Calculated properties

When B2 YZn (Pm-3m) is calculated with DFT (PBEsol), the mean atomic volume is 21.8 Å³ per atom. When it is measured, the volume is 22.56 Å³/atom (diffraction). We ran r2SCAN+D3(BJ) on monoclinic Hf2TaVS4Se4 (C2/m) (remark: doubtful: the cell and its end members may not have kept one structure) and found that its ΔE_mix vs. P2/m HfTaS2Se2 and P2/m HfVS2Se2 is -36.18 meV/atom. We ran DFT (r2SCAN) on SrAgPt2Sn (I-4m2) (on the lattice of SrMgPt2Sn) and found that its phonon-induced electrical resistivity parallel to the basal plane at 300 K is 19.24 μΩ-cm, its phonon-limited electrical resistivity ρ_c at 300 K is 21.41 μΩ-cm, its λ_e-ph is 0.473 and its electron mean free path at 300 K is 7.405 nm. We ran PET-OMAD-S (machine-learned potential) on cubic AlB3N4 (P-43m) (+3% uniaxial strain along [111], other dimensions held) and found that its strain energy per atom is 12.21 meV/atom and its tension-positive uniaxial stress is 18.22 GPa. When orthorhombic Rb2LiBi (Cmcm) (+2% biaxial strain in the (001) plane) is calculated with DFT-LDA, the mean atomic volume is 38.6 Å³ per atom. We ran hybrid DFT (HSE06) on trigonal CdGeTeO6 (P312) and found that its softest optical mode frequency at q = 0 (negative if unstable) is 122.3 cm-1. When monoclinic ordered BeZn0.5Cd0.5S2 (Pm) is calculated with DFT (PBEsol), the softest optical mode frequency at q = 0 (negative if unstable) is 62.90 cm-1, the average high-frequency dielectric constant is 5.890 and the isotropically averaged refractive index n(λ → ∞) is 2.427. When cubic HfIrSn (F-43m) is calculated with hybrid DFT (HSE06), the calculated VBM–CBM gap is 0.00 eV.